Compound	Space group	System	Theory	Cell volume per atom [Å³/atom]	experimental value
Sr3Ga	P4/mmm	-	PET-OMat-S (machine-learned potential)	42	-
cubic antiperovskite Ca₃GeO	Pm-3m	1 GPa	r2SCAN meta-GGA	21	Ca3GeO (Pm-3m) at ambient pressure: volume 21.14 Å³/atom (diffraction)
Mg2AuCu3	R-3m	-	GGA-PBEsol	15	-
Hf2ZrS4Te2	P3m1	-	rev-vdW-DF2	25	-